Calculated properties

* Sc4InN5 in C2/m, (100) surface, 9.2 Å film: DFT (PBEsol) computed band gap 0.00 eV
* 4H-NbSe2 in P-6m2, sheet, 5 layers: PBE+D3(BJ) computed band gap 0.00 eV [measured: bulk NbSe2 (P-6m2): band gap 0 eV (a metal, no gap)]